DFT results

EAM (force field) gives MoPt2Cu in Pmmm, orthorhombic an average volume per atom of 14 Å³/atom. HSE06 gives LaNiAs in I4_1md, tetragonal a density of electronic states g(E) within roughly 0.2 eV on either side of the Fermi level of 0.245 states/eV per atom. r2SCAN predicts that Cu2SiTe3 in Cmc2_1, orthorhombic has a lowest q = 0 optical phonon frequency ν_opt (minus sign if imaginary) of 41.52 cm⁻¹. Measurements on unstrained TiSi2 (face-centred orthorhombic, Fddd) find a band gap of 0 eV (a metal, no gap). HISS predicts that C54-TiSi2 (+2% biaxial strain in (010), no Poisson relaxation) has a computed bandgap of 0.0 eV. MACE-MPA-0 (machine-learned potential) gives Sc2HfCu in P4/mmm, tetragonal a Hill shear modulus of 42.48 GPa, a polycrystalline Young's modulus (Hill) of 107.4 GPa, an elastic modulus C11 of 140.2 GPa, an elastic modulus C12 of 37.14 GPa, an elastic modulus C13 of 53.69 GPa and an elastic modulus C33 of 112.5 GPa. r2SCAN predicts that SnSi5 in I-4m2, tetragonal (+1.2% axial strain in the [110] direction) has a mean transverse strain ε_trans of -0.326 %. SG4 gives CaMgZn2Ga in I-4m2, tetragonal a formation energy of -0.2 eV per atom. In experiments on AgGa0.5In0.5Te2 (alloy, I-42d), the band gap is 1.16 eV (film, 295 K, optical absorption edge). r²SCANh gives Ag2InGaTe4 in I-4, tetragonal (pressurized to 8 GPa) a computed direct band gap of 1.645 eV. r2SCAN predicts that CdZn5SSe5 in Pm, monoclinic has a conduction-band effective mass of 0.13 m_0. SCAN+rVV10 predicts that La3Te2S in P-3m1 has an average volume per atom of 31 Å³/atom. r2SCAN predicts that CsRbHOCl in P1, triclinic (under biaxial strain of +0.75% in the (001) plane) (remark: without LO-TO splitting) has a highest-frequency Γ mode without LO–TO splitting of 3781 cm⁻¹. HSE06 predicts that MgGe2 in R-3m, rhombohedral has an average volume per atom of 21 Å³/atom. HSE06 predicts that Mg5S3SeTe in Imm2, orthorhombic (shear strain of +6.75% between the [100] and [010] directions) has a computed bandgap of 2.5 eV. WC gives Nb3Ni in Pm-3n, cubic (fixed Nb3Pt cell) a net magnetic moment μ of 0.0 Bohr magnetons per atom. SevenNet-0 (machine-learned potential) gives LaNb2Ru3 in P4/mmm (+1.6% biaxial strain in the (100) plane) (remark: without LO-TO splitting) a highest-frequency Γ mode without LO–TO splitting of 196 cm⁻¹. PBEsol predicts that CsK2AsO4 in I-42m, tetragonal has a lowest q = 0 optical phonon frequency ν_opt (minus sign if imaginary) of 38.99 cm⁻¹, an ε∞ (isotropic average) of 2.721, a static refractive index n(0) averaged over directions of 1.650 and a refractive index difference ne − no of 0.000. PBEsol gives ordered Ga0.5Al0.5As in Pmm2, orthorhombic (fixed GaAlP2 cell) (remark: doubtful) a total (electronic + ionic) dielectric constant of 12. r²SCAN+D3(BJ) predicts that Cs3BS3 in P6_3/m, hexagonal has a computed bandgap of 2.3 eV. r²SCAN+rVV10 gives L10 MnRh a formation energy of -0.4 eV per atom. PBEsol predicts that ZnAl2SnO6 in R3, rhombohedral has an average volume per atom of 10 Å³/atom. In experiments on CuGaSe2 (I-42d) at ambient pressure, the band gap is 1.68 eV (bulk). r²SCAN+D3(BJ) predicts that CuGaSe2 in Pm, monoclinic (pressurized to 0.5 GPa) has a computed bandgap of 0.6 eV. r2SCAN gives VMo in Pm-3m, cubic (superlattice period 1 + 1) (remark: doubtful: two programs disagree under PBEsol) a total EPC strength λ of 0.325. LDA gives 1T-VSe2 (under biaxial strain of +0.8% in the (0001) plane) a lowest q = 0 optical phonon frequency ν_opt (minus sign if imaginary) of 152.7 cm⁻¹. r2SCAN gives Mn2FeCoNi8 in Fmmm, orthorhombic (remark: not the ground state) a net magnetic moment μ of 1.4 Bohr magnetons per atom. PBEsol predicts that LiSc2BiO6 in R3 (at 8 GPa) has an average volume per atom of 11 Å³/atom. PET-MAD-S 1.6 (machine-learned potential) predicts that Mg4ZnS2Te3 in R3m, rhombohedral has a formation energy of -1.2 eV per atom. BLYP predicts that hcp Sc in P6_3/mmc, hexagonal has a density of electronic states g(E) within roughly 0.4 eV on either side of the Fermi level of 1.797 states/eV per atom. PBEsol predicts that Sr2Ca4P3At3 in C2/m has a K0 of 34 GPa. PBEsol predicts that Li4BaSb2 in R-3m, rhombohedral has a θD^el of 280.1 K. PBEsol gives Mn6InGaC2 in Fm-3m, cubic a lowest q = 0 optical phonon frequency ν_opt (minus sign if imaginary) of 120.9 cm⁻¹. LDA predicts that CsNa2H3 in Immm (remark: without LO-TO splitting) has a highest-frequency Γ mode without LO–TO splitting of 941 cm⁻¹. PBEsol predicts that Na3Ta2BiO9 in P-3m1, trigonal has a computed direct band gap of 2.166 eV.